Calculated properties

compound  symmetry  case  theory  remark  result  experiment
ZrAg3  P63/mmc  -  DFT (r2SCAN)  -  E_form 0.1 eV/atom  -
Hf3SnH  Pm-3m  -  DFT (PBEsol)  doubtful  bulk resistivity at room temperature 157 uOhm cm  -
4H-SiC  P63mc  -  PET-OMAD-S (machine-learned potential)  -  volume per atom 10 A^3/atom  SiC (R3m): volume 10.33 Å³/atom (diffraction)
Sb₂Se₅  Fdd2  -  r2SCAN0  -  theoretical direct gap Eg,dir 2.939 eV  -
rock-salt InN  Fm-3m  +1% uniaxial strain along [111]  TM  -  volume per atom 13 A^3/atom  unstrained InN (P63mc): volume 15.39 Å³/atom (diffraction)
HfAs₂  P4/nmm  -  DFT (r2SCAN)  -  volume per atom 19 A^3/atom  -
Cs₂Nb₂TeSSe₄  P1  -  DFT (r2SCAN)  without LO-TO splitting  top zone-centre optical mode 413 cm^-1  -
Ta₄Mo  R3̄m  +2.25% [112̄0] uniaxial strain  hybrid DFT (HSE06)  -  volume per atom 18 A^3/atom  -
KMgZnBO₃Cl₂  R3  -  DFT (PBEsol)  -  bulk modulus 31 GPa  -
Ge₂SnS₃Se₃  P3m1  -  r2SCAN+D3(BJ)  -  volume per atom 22 A^3/atom  -
Pt₃In₄  R3̄m  -  DFT (r2SCAN)  -  density of states within about 0.2 eV of the Fermi energy 0.333 states/eV per atom  -
MgGa₂PbN₄  I4̄2m  -  DFT (PBEsol)  -  volume per atom 13 A^3/atom  -
Rh2O3(II)-type Ga₂O₃  -  -1% isotropic strain within the (100) plane  DFT (r2SCAN)  -  lowest ω_opt(Γ) (< 0 if imaginary) 142.4 cm^-1; relative permittivity εr (electronic contribution, averaged over directions) 4.178; n_avg (long-wavelength limit, mean over directions) 2.044  unstrained Ga2O3 (C2/m): refractive index 1.92 (at 589 nm); unstrained Ga2O3 (β, C2/m): electronic permittivity 3.6
YRh  P63/mmc  -  optPBE-vdW  -  ρλ figure of merit for basal-plane transport 19.67 10⁻¹⁶ Ω m²; ρλ figure of merit for c-axis transport 18.67 10⁻¹⁶ Ω m²  -
NbVO₅  Ama2  +3.6% isotropic strain within the (001) plane  DFT (PBEsol)  without LO-TO splitting  top zone-centre optical mode 1027 cm^-1  -
LaGa₂  I4₁/amd  -  hybrid DFT (HSE06)  -  volume per atom 24 A^3/atom  LaGa2 (P6/mmm): volume 23.72 Å³/atom (293 K, diffraction)